crystal, symmetry, system, expt., theory, remark, computed band-gap energy [eV]
ordered SnSe₀.₇₅S₀.₂₅, "Pm3̄m, no. 221", on the lattice of Pb4Se3S, "unstrained SnSe0.75S0.25 (alloy, Pnma): band gap = 0.99 eV (77 K)", DFT-HSE06, "doubtful: the step to a band edge, which was taken from another method's bands, may not hold here", 0.00
TaNbO₅, "P2₁/m, no. 11", +1.2% uniaxial strain along [010], -, PBE0@PBE, -, 4.28
yttrium oxyselenide (Y₂O₂Se), "I4/mmm, no. 139", -, -, HSE06@PBE, -, 3.18
HgAs2O6, P-31m, +0.75% biaxial strain in the (0001) plane, -, HSE06@PBE, -, 2.27
Ga₃P₂As, "P3m1, no. 156", +0.75% uniaxial strain along [0001], -, DFT-r2SCAN, -, 1.62
ordered Cd₀.₅Hg₀.₅Br₂, -, "two-dimensional structure, +3.2% uniaxial strain in its plane, at right angles to a shortest lattice vector", -, WC, -, 2.07
tetragonal BTO, "P4mm, no. 99", +1.6% biaxial strain in the (110) plane, "unstrained BaTiO3 (tetragonal, P4mm): band gap = 3.2 eV (approximate)", GW (G0W0 from LDA), -, 3.35
AlBN₂, "P3m1, no. 156", -, -, HSE06@PBE, -, 5.53
Ba2ZrSnO6, Fm-3m, +3.6% shear strain between [001] and [110], "unstrained BaZr0.5Sn0.5O3 (alloy, Pm-3m): band gap = 4.2 eV (UV-vis diffuse reflectance at room temperature)", DFT-PBEsol, -, 4.12
ordered SrAl₀.₂₅Ga₀.₇₅SiH, "P3m1, no. 156", -, -, DFT-r2SCAN, -, 0.68
VAlO₃, "R3̄, no. 148", -1.5% biaxial strain in the (0001) plane, -, LAK, -, 0.00
ReRhPdSn, F-43m, at 15 GPa, -, LAK, -, 0.00